Calculated properties

r2SCAN gives ScMg2Ag in Cmcm a width of hyperbolic range of 0.00 eV and a mean interband ε2 from 800 to 2500 nm of 47. r2SCAN gives Pt4ZrScSi2 in Amm2, no. 38 a quadrupole coupling size (Zr) of 10.5 MHz and a highest NQR line (Zr) of 3.13 MHz. r2SCAN gives LaZrP2 in R-3m an interband ε2 (3 eV) of 9.8 and an interband ε2 (5 eV) of 9.9. r2SCAN gives Sn2PtNiZr2 in Pm, no. 6 a distance to the next valence band of 0.01 eV. HSE06 predicts that AuAgCs2 in Amm2, no. 38 has a calculated band gap with spin-orbit coupling of 0.00 eV. r2SCAN gives GaPd6V in P4/mmm, no. 123 a bulk modulus of 181 GPa. r2SCAN predicts that IrCo2Nb in Cmcm, no. 63 has a quadrupole coupling size (Co) of 24.5 MHz and a highest NQR line (Co) of 5.12 MHz. r2SCAN predicts that CuPd3 in P63/mmc, no. 194 has a magnetisation of 0.082 T and a spin polarisation at Fermi level of -2 %. r2SCAN shifted to the HSE06 gap gives AmCs2O4 in I4/mmm, no. 139 a refractive index at 589 nm (across c) of 2.74 and a refractive index at 589 nm (along c) of 2.25. r2SCAN predicts that ScAgCs2F6 in Fm-3m, no. 225 has an energy above hull of 0.0 meV/atom, a cohesive energy of 4.57 eV/atom and a density of 4.90 g/cm³. r2SCAN+rVV10 gives C6H11BrN2O in P-1 a volume of 9.5 Å³/atom. Experiment gives it a volume of 9.96 Å³/atom (133 K, diffraction). r2SCAN predicts that Ga2PtRhSr in I-4m2, no. 119 has an interband ε2 (0.5 eV) of 44, an interband ε2 (0.75 eV) of 29, an interband ε2 (1 eV) of 26, an interband ε2 (1.25 eV) of 21, an interband ε2 (1.5 eV) of 23 and an interband ε2 (2 eV) of 21. r2SCAN+rVV10 predicts that PtSnS3 in Pnma has a permittivity at 633 nm (ε1) of 15 and a permittivity at 633 nm (ε2) of 9.6. r2SCAN gives Co4SrAs12 in Im-3, no. 204 a magnetisation of 0.080 T and a spin polarisation at Fermi level of 100 %. r2SCAN gives Sn3In in Immm, no. 71 a plasma frequency of 8.60 eV, a rms Fermi velocity of 13.3 ×10⁵ m/s, a resistivity times mean free path of 9.26 ×10⁻¹⁶ Ω m², a lowest plasma frequency of 8.10 eV, a highest plasma frequency of 8.86 eV and a resistivity times mean free path along best axis of 8.80 ×10⁻¹⁶ Ω m². r2SCAN gives CeP7 in P21/c, no. 14 an energy above hull of 0.0 meV/atom, a cohesive energy of 3.95 eV/atom and a density of 3.66 g/cm³.